First-principles data

* MnMoNbV in #131, cell parameters taken from VWMoMn: GGA-PBEsol DOS within ~0.2 eV of EF 0.655 states/eV per atom, maximum atom-resolved spin moment 0.000 Bohr magnetons
* CrNbN2 in Cm: r²SCAN calculated electronic band gap 0.00 eV
* Sn4H8N2S2 in #15, (001) biaxial strain, ε = +1%: DSH calculated electronic band gap 3.52 eV
* PdNi3 in #44: EAM (force field) bulk modulus B 145 GPa
* CSe2 in #167, at 1 GPa: DFT-LDA orientationally averaged effective hole mass (harmonic average) 1.232 m₀
* ZnRhLa in #189: r²SCAN atomic volume 20.7 Å³ per atom
* SnZn2GeAs4 in #40: PET-OMat-S (machine-learned potential) transverse sound velocity vt of the polycrystalline aggregate 2.376 km/s, Debye characteristic temperature from elastic data 269.0 K
* GaCrMoC in #164: PET-OMat-S (machine-learned potential) lowest ω_opt(Γ) (< 0 if imaginary) 82.60 cm⁻¹
* triclinic Mo2Ag2O7, (100) biaxial strain, ε = +2%: HSE atomic volume 14.7 Å³ per atom; vs measured: unstrained Mo2Ag2O7 (P-1): volume = 13.36 Å³/atom (diffraction)
* La3Li2Sn2 in Immm, +2.4% biaxial strain in the (001) plane, other dimensions held: AM05 DOS within ~0.2 eV of EF 1.005 states/eV per atom
* ZrS3 in #11, uniaxial [001] strain of -2.25%: r2SCAN+D3(BJ) energy relative to the unstrained structure 1.833 meV/atom, applied uniaxial stress (σ > 0 for tension) -1.226 GPa
* Ga4TeSeS2, sheet: GGA-PBEsol (remark: doubtful) IP 5.57 eV
* VLi3SSe3 in #160: SevenNet-0 (machine-learned potential) lowest ω_opt(Γ) (< 0 if imaginary) 59.25 cm⁻¹
* Li2Au2La in #139, (001) biaxial strain, ε = +0.8%: AM05 DOS within ~0.2 eV of EF 0.466 states/eV per atom, energy relative to the unstrained structure 0.749 meV/atom, average in-plane normal stress (+ tensile, − compressive) 0.757 GPa
* VSe in Cmcm: vdW-DF-cx net spin moment 0.00 μB per atom
* B27-TiB: r²SCAN DOS within ~0.2 eV of EF 0.458 states/eV per atom